Simulation summary

fcc Cu, (1 1 0) facet, slab thickness = 5.1 Å by revPBE (remark: doubtful: it includes the strain energy of another functional's geometry) => specific surface energy 1.4 J/m^2; vs experimental value: Cu (Fm-3m): mean surface energy = 1.73 J/m² (at high temperature, zero creep)
Ge3C (P3m1), Si-on-Ge substitution (Si_{Ge}) (site 6 of 6), sublattice concentration 1/24 by r²SCAN (remark: doubtful) => DOS near EF (about ±0.4 eV) 0.141 states/eV per atom
MoPtNi (Imm2), neutral antisite Mo on the Ni sublattice (Mo_{Ni}), 27-atom cell, chemical potentials of the pure elements by r²SCAN => ΔEf 1.1 eV
CaMg (Cmmm) by MACE-MPA-0 (machine-learned potential) => enthalpy of formation -0.1 eV atom⁻¹
WVO4 (Cmmm), (0 1 0) facet, slab thickness = 10.3 Å by GGA-PBE => magnetization M 0.4 Bohr magnetons per atom
NiAs2O6 (P-31m), neutral As vacancy, 27-atom cell, from the pure elements by GGA-PBE (remark: doubtful) => ΔEf 8.5 eV
L10 FePt (P4/mmm) by GGA-PBEsol => average volume per atom 13 Å^3/atom; vs experimental value: volume = 13.70 Å³/atom (diffraction)
Nowotny–Juza LiZnP by GGA-PBE => computed band gap Eg 1.4 eV; vs experimental value: band gap = 2.04 eV (half-Heusler)
HfSeTe (P3m1) by PBE+D3(BJ) => DOS near EF (about ±0.2 eV) 0.225 states/eV per atom, ⟨vF⟩ 4.109 10⁵ m/s
RuPt4 (I4/mmm), neutral antisite Pt on the Ru sublattice (Pt_{Ru}), 25-atom host supercell, Pt-rich regime by GGA-PBE => ΔEf 0.1 eV
beta-Si3N4 (P63/m), (0001) facet, slab thickness = 7.3 Å by HSE03 => VBM depth below vacuum 6.5 eV
Ge2PBr, neutral antisite P on the Br sublattice (P_{Br}) in a sheet, supercell of 32 atoms at an in-plane biaxial strain of +2% by GGA-PBEsol (remark: doubtful) => electron affinity 4.8 eV
TiVSiGe (Cm) by GGA-PBE => enthalpy of formation -0.3 eV atom⁻¹
InGaS2 (P63mc), two-dimensional crystal, 2-layer-thick film by HSE06@PBE (remark: doubtful) => VBM depth below vacuum 6.2 eV
HfZr2N3 (I4/mmm), (001) surface, 13.6 Å film by GGA-PBE => DOS near EF (about ±0.2 eV) 0.322 states/eV per atom
GaAl4Sb5 (Imm2) by GGA-PBE => computed min. direct gap 1.136 eV; vs experimental value: Al0.8Ga0.2Sb (alloy, F-43m): band gap = 1.49 eV (300 K, cast ingot, p-type 8.6e17 to 2.8e18 cm-3, optical)
HfTiV2O8 (Immm) by GGA-PBE (remark: doubtful) => DOS near EF (about ±0.4 eV) 0.444 states/eV per atom, degree of spin polarisation around EF 97.50 %
BiSbTe3 (R3m), two-dimensional crystal, 3-layer-thick film by PBE+D3(BJ) => average distance from each atom to its closest neighbor 3.053 Å, thickness excluding van der Waals radii 27.54 Å, average layer-to-layer distance 10.05 Å
LaCuOTe (P4/nmm), (1 0 0) facet, slab thickness = 10.3 Å by GGA-PBEsol => VBM depth below vacuum 3.2 eV
TiSiGe (P2/c), (001) surface, 6.0 Å film by GGA-PBEsol => DOS near EF (about ±0.2 eV) 0.704 states/eV per atom
SnGeSb2 (P-3m1) by PET-OMAD-S (machine-learned potential) (remark: doubtful: the cell and its end members may not have kept one structure) => excess enthalpy over a mechanical mixture of P63/mmc GeSb and P63/mmc SnSb 4.920 meV per atom
nickeline (NiAs), (11-20) facet, slab thickness = 5.5 Å by revPBE (remark: doubtful: it includes the strain energy of another functional's geometry) => specific surface energy 1.0 J/m^2
kotoite-type Mg3B2O6, Cu-on-Mg substitution (Cu_{Mg}) (site 2 of 2), sublattice concentration 1/12 by GGA-PBEsol => lattice parameter a 4.484 Å, b 5.408 Å, unit-cell parameter c 8.418 Å, avg. dopant–NN distance (6 neighbors) 2.110 Å, per-atom volume change ΔV/V0 0.035 %
TlScS2 (P63/mmc), Sn substituting for Sc, under +1% of biaxial strain in the (0001) plane, 1 in 8 by HSE03 (remark: doubtful) => computed width of the largest electronic gap close to EF 0.377 eV, net spin magnetization integrated over the cell 0.500 μB, maximum local spin moment 0.095 μB; vs experimental value: undoped TlScS2 (P63/mmc): band gap = 1.51 eV (optical)